formula  symmetry  theory  result  experiment
PbB4O7  Pmn21  r2SCAN0  computed band-gap energy 6.7 eV  -
ReB4  P63/mmc  PBE0  volume 8 Å^3/atom  -
A15 Mo3Ga  -  DFT (r2SCAN)  volume 15 Å^3/atom  volume 15.06 Å³/atom (30 K, diffraction)
Zr5Pb3  P63/mcm  DFT (PBEsol)  formation energy -0.3 eV/atom  formation enthalpy -404 kJ/mol (give or take 0.032, by direct synthesis calorimetry)
BaZnOS  Cmcm  rev-vdW-DF2  volume 19 Å^3/atom  volume 19.47 Å³/atom (240 K, diffraction)
CsCdAuS2  Cmme  HSE06, corrected for spin-orbit coupling  computed smallest direct gap 3.28 eV  -
UB4  P4/mbm  revPBE+D3  volume 9 Å^3/atom  volume 9.97 Å³/atom (diffraction)
CsCl-type CsBr  Pm-3m  rVV10  C33 33.4 GPa; C44 10.2 GPa; C66 10.2 GPa  C44 7.5 GPa (CsCl type, single crystal, 298 K)